Calculated properties

Calculations on Sc5In4Ga in P4/mmm with MS1 yield a DOS within ~0.2 eV of EF of 0.796 states/eV per atom.

Calculations on CoGeTe(001) surface in Pbca (thickness t = 11.0 Å) with r²SCAN+rVV10 yield a CBM depth below vacuum of 4.79 eV.

With r²SCAN+D4, we obtain for a nanosheet of BiSbSe3 in Pmn21 (1L) (remark: doubtful: it includes the strain energy of another functional's geometry) an E_form of -0.26 eV/atom.

Calculations on a neutral Cu-on-Lu antisite in LuCuO2 in P63/mmc (32-atom cell) with PBEsol yield a total spin magnetic moment of the cell of 2 μ_B and a highest spin magnetic moment among all atomic sites of 0.708 μ_B.

With PBEsol, we obtain for a neutral Al-on-La antisite in La2Cu4AlSn3 in P-4m2 (30-atom cell) a DOS within ~0.4 eV of EF of 0.398 states/eV per atom.

With r2SCAN, we obtain for an indium-on-zinc substitution (site 2 of 2) in cadmium zinc selenide CdZn3Se4 in Pmm2 (1-in-12 replacement) an a-axis lattice constant of 4.110 Å, a unit-cell edge length b of 8.273 Å, a c-axis lattice parameter of 5.837 Å, an avg. dopant–NN distance (4 neighbors) of 2.695 Å and a per-atom volume change ΔV/V0 of 2.829 %.

With PET-OMat-S+D3(BJ) (machine-learned potential), we obtain for a neutral Sc vacancy (site 2 of 2) in Sc3InAl2N6 in C2/m (36-atom cell, from the pure elements) a formation enthalpy of 9.07 eV.

Calculations on a nanosheet of AsP3 in Cm (3-layer-thick film) with rVV10 (remark: doubtful) yield a CBM depth below vacuum of 5.07 eV.

Calculations on Mn2V2Cr3Ru intermetallic in Pmmm with PBEsol (remark: doubtful) yield a calculated band-gap energy of 0.00 eV.

Calculations on Sc4Ag2InAl intermetallic in R-3m with PET-OMat-S (machine-learned potential) (remark: without LO-TO splitting) yield a highest-frequency Γ mode without LO–TO splitting of 263 1/cm.

With r2SCAN, we obtain for the francium potassium bromide Fr3KBr4 in Cmmm a cell volume per atom of 48.0 A^3/atom.

Calculations on the (110) surface of Mo2C in Pbcn (3.7 Å film) with HSE06 yield a calculated band-gap energy of 0.00 eV. Experimentally, bulk Mo2C (Pbcn) has a band gap of 0 eV (a metal, no gap).

Calculations on the neutral hafnium vacancy (site 3 of 3) in Hf5TaRu6 intermetallic in Immm (relative to the pure elements, supercell of 24 atoms) with PBEsol yield a formation enthalpy of 3.46 eV.

With PBEsol, we obtain for Re3PtFe4 intermetallic in Fmm2 a cell volume per atom of 12.2 A^3/atom.

Calculations on a neutral C vacancy (next to 5 Ta and 1 Zr) in ZrTa3C4 in I4/mmm (40-atom cell) with HSE06 yield a DOS within ~0.4 eV of EF of 0.252 states/eV per atom.

With BEEF-vdW, we obtain for the (100) facet of cobalt gallium germanide CoGaGe in P4/nmm (thickness t = 9.8 Å) (remark: doubtful: it includes the strain energy of another functional's geometry) a surface energy σ of 0.98 J m-2.

With r2SCAN, we obtain for CoNi2Pt2Pd intermetallic in I-4m2 a DOS within ~0.4 eV of EF of 0.995 states/eV per atom, an electron spin polarization in an energy window around EF of -60.71 % and a highest spin magnetic moment among all atomic sites of 2.163 μ_B.

Calculations on the magnesium palladium gold phosphide Mg8Pd19AuP8 in I4/mmm with HSEsol yield a DOS within ~0.4 eV of EF of 0.166 states/eV per atom.

With r2SCAN, we obtain for SnY4SbS2 in P2/m a DOS within ~0.4 eV of EF of 0.303 states/eV per atom, a G_Hill of 43.46 GPa, a VRH Young's modulus of 108.2 GPa, a Hill-averaged Poisson ratio of 0.244, a polycrystalline longitudinal elastic wave velocity vl of 4.899 km s⁻¹ and a speed of sound (shear waves, polycrystal) of 2.849 km s⁻¹.

Calculations on the (010) facet of Ta3V2Mo3 intermetallic in Immm (thickness t = 9.0 Å) with HSE06 yield a DOS within ~0.2 eV of EF of 0.707 states/eV per atom.

Calculations on the (100) facet of HfNbPd intermetallic in P4/nmm (thickness t = 5.1 Å) with HSE06 yield a calculated band-gap energy of 0.00 eV.

With optB86b-vdW, we obtain for a (110) surface slab of WCu4Al3 intermetallic (approximately 8 Å thick, with Pt on the outermost Al sites) a work function of 4.97 eV.

With HSE06, we obtain for orthorhombic VGdO3(001) surface (thickness t = 10.5 Å) (remark: not the ground state) a magnetization M of 1.80 Bohr magnetons per atom.

With HSE06, we obtain for a neutral Hf vacancy (site 3 of 3) in Hf5In3 in Cmmm (32-atom cell, Hf-rich) (remark: doubtful: it includes the strain energy of another functional's geometry) a formation enthalpy of 1.77 eV.

Calculations on Fe5Co3PtNi intermetallic in P4mm with r2SCAN yield an E_form of -0.19 eV/atom.

Calculations on a manganese-on-iron substitution in Fe2Co3Pt4 intermetallic in C2/m (12.5% Mn-doped) with PBEsol yield a DOS within ~0.4 eV of EF of 1.032 states/eV per atom, an electron spin polarization in an energy window around EF of -39.10 %, a total spin magnetic moment of the cell of 49.65 μ_B and a highest spin magnetic moment among all atomic sites of 3.277 μ_B.

With PBEsol, we obtain for the (100) facet of yttrium aluminum oxide Y4Al2O in I4/mmm (thickness t = 9.1 Å) a work function of 3.02 eV.

Calculations on the titanium chromium telluride TiCr3Te8 in R-3m with LDA yield a DOS within ~0.4 eV of EF of 0.542 states/eV per atom and a highest spin magnetic moment among all atomic sites of 2.667 μ_B.

With r2SCAN, we obtain for L10 HgPt an E_form of -0.01 eV/atom.

Calculations on NiCo3Se4S4 in C2/m with HSE06 yield a calculated band-gap energy of 0.00 eV.

With HSE06, we obtain for the (11-20) facet of FeCoPtNi intermetallic in R3m (thickness t = 7.8 Å) a calculated band-gap energy of 0.00 eV.

Calculations on Ta2Pt9Ag intermetallic in P4/mmm with r2SCAN yield an a-axis lattice constant of 3.983 Å and a c-axis lattice parameter of 11.83 Å.